GGA-PBE predicts that ScGa2Al3N6 (space group C2/m, #12) has an a of 5.155 Å, a b-axis lattice constant of 8.948 Å, a cell length c of 5.188 Å, a ρ of 5.131 g cm⁻³, an average nearest-neighbor distance of 2.052 Å and a β angle of the conventional unit cell of 109.1 °. GGA-PBEsol predicts that NaLiAg2Cl4 (space group Pmm2) has an a of 3.856 Å, a b-axis lattice constant of 5.395 Å and a cell length c of 7.639 Å. GGA-PBE gives GaAlP2 (space group P3m1, #156) an a of 3.885 Å and a cell length c of 6.384 Å. GGA-PBE gives Cd substituting for Na in NaFeAs (space group P4/nmm) (1 in 8) an a of 3.961 Å, a cell length c of 6.889 Å, a ⟨d⟩ from the doped site to its 9 NNs of 3.040 Å and a ΔV_atom/V_atom of -0.948 %. PBE+D3(BJ) gives AuBr (space group P4_2/ncm, #138) an a of 4.188 Å, a cell length c of 12.41 Å, a ρ of 8.448 g cm⁻³, an average nearest-neighbor distance of 2.492 Å and an average spacing between adjacent layers of 6.207 Å. In experiments on it, a = 4.296, c = 12.146 Å (diffraction). In experiments on AuBr (phase not stated), the density is 7.9 g/cm³. GGA-PBEsol predicts that Hf5Nb3C8 (space group P4/mmm, #123) has an a of 3.214 Å and a cell length c of 18.18 Å. PBE+D3(BJ) predicts that Mg2Cl3Br (space group P3m1, #156) has an a of 3.669 Å and a cell length c of 11.89 Å. GGA-PBEsol predicts that the P_Si defect (site 2 of 3) in Ge7Si3 (space group Cm, #8) (1/9 substitution) has an a of 6.889 Å, a b-axis lattice constant of 3.967 Å, a cell length c of 16.24 Å, a ⟨d⟩ from the doped site to its 4 NNs of 2.393 Å and a ΔV_atom/V_atom of -0.235 %. GGA-PBEsol predicts that a (101) film of WSi2 (with a thickness of about 9 Å) has an a of 3.205 Å, a b-axis lattice constant of 8.451 Å, an average nearest-neighbor distance of 2.550 Å and a height difference Δz between the highest and lowest atoms of 7.711 Å. GGA-PBEsol predicts that CrF3 (space group R-3c, #167) has an a of 4.928 Å, a cell length c of 13.19 Å, a ρ of 3.913 g cm⁻³, an average nearest-neighbor distance of 1.906 Å and a separation of the closest pair of atoms of 1.906 Å. When it is measured, a = 4.986, c = 13.214 Å (time-of-flight neutron powder diffraction) and the density is 3.78 g/cm³. PBE+D3(BJ) predicts that Pt3SeS5 (space group R3, #146) has an a of 6.258 Å, a cell length c of 14.06 Å, a ρ of 8.614 g cm⁻³, an average nearest-neighbor distance of 2.410 Å and an average spacing between adjacent layers of 4.686 Å. GGA-PBEsol gives Cd3ZnSe4 (space group Cm, #8) an a of 15.64 Å, a b-axis lattice constant of 4.214 Å, a cell length c of 7.320 Å, a ρ of 5.588 g cm⁻³, an average nearest-neighbor distance of 2.540 Å and a β angle of the conventional unit cell of 117.7 °.